First-principles data

Crystal & Space group & System & Functional & Remark & ω$_{max}$(Γ) [cm^-1] & observed \\
\hline
Ru$_3$Al$_5$ & P-6m2 & - & PET-OMat-S (machine-learned potential) & without LO-TO splitting & 383 & - \\
BaCuAs & P-6m2 & - & AM05 & without LO-TO splitting & 201 & - \\
Y$_2$ZnIn & Fm-3m & +1.5% (110) biaxial strain & DFT-r2SCAN & without LO-TO splitting & 153 & - \\
HgZn$_3$S$_4$ & Cm & - & MACE-MPA-0 (machine-learned potential) & without LO-TO splitting & 304 & - \\
SrBaLi2P2 & No. 164 & - & DFT-PBEsol & without LO-TO splitting & 388 & - \\
TiAl2 & Cmmm & -1% biaxial strain in the (100) plane & EAM (force field) & without LO-TO splitting & 409 & - \\
MgMnPd$_4$Au$_2$N$_2$ & I4/mmm & - & PET-OMat-S (machine-learned potential) & not the ground state; without LO-TO splitting & 604 & - \\
argutite (germania) & - & -2.25% (110) biaxial strain & DFT-PBEsol & without LO-TO splitting & 873 & unstrained GeO2 (rutile, P42/mnm): highest zone-centre phonon 870 cm⁻¹ (single crystal, nonpolarized backscattering Raman) \\
TiMo$_2$Nb$_3$C$_3$ & R3 & - & DFT-PBEsol & without LO-TO splitting & 673 & - \\
Ag$_2$TiSe$_3$ & Imm2 & - & DFT-r2SCAN & without LO-TO splitting & 340 & - \\
CsYIn$_2$Br$_6$ & R3 & - & DFT-PBEsol & without LO-TO splitting & 179 & - \\
HgCd$_3$O$_4$ & Pmmm & [010] axis strained uniaxially by -1.5% & PET-OMat-S (machine-learned potential) & without LO-TO splitting & 380 & - \\
Ga$_4$In$_2$PSb$_5$ & P3m1 & +2.4% (11-20) biaxial strain & DFT-r2SCAN & without LO-TO splitting & 327 & - \\
Co$_4$ZrTaSi$_4$ & Cmmm & ε$_{biax}$ = +1.6% in the (001) plane, all other strains zero & PET-MAD-S 1.6 (machine-learned potential) & without LO-TO splitting & 520 & - \\
RbNaMgO$_2$ & C2/c & - & DFT-PBEsol & without LO-TO splitting & 556 & - \\
Mo$_3$WO$_{12}$ & P1 & ε$_{biax}$ = +3% in the (001) plane, all other strains zero & DFT-PBEsol & without LO-TO splitting & 1011 & - \\